First-principles data

| formula | symmetry | case | functional | mean atomic volume [Å3/atom] | lab value |
|---|---|---|---|---|---|
| TaYO₄ | P4̄m2, tetragonal | - | SevenNet-l3i5 (machine-learned potential) | 11.6 | TaYO4 (P2/c): volume 12.22 Å³/atom (diffraction) |
| HfTeF₂ | P4/mmm, tetragonal | (001) plane strained biaxially by +1% | PET-MAD-S 1.6 (machine-learned potential) | 24.5 | - |
| CuZn2O3 | P3m1 | - | PBE | 12.2 | - |
| HfMg₂SiO₆ | R3, rhombohedral | uniaxially strained by +2.4% along [0001] | PET-OMat-S (machine-learned potential) | 10.4 | - |
| KBa4Bi3O | I4/mcm | - | SevenNet-0 (machine-learned potential) | 39.9 | volume 37.22 Å³/atom (293 K, diffraction) |
| GeSi₂C₃ | P3m1, trigonal | - | rev-vdW-DF2 | 11.7 | - |
| InVCSn | P3m1, trigonal | P = 1 GPa | PBE | 19.6 | - |
| ScB₅N₆ | P6̄2m, hexagonal | - | PET-OMAD-S+D3(BJ) (machine-learned potential) | 9.2 | - |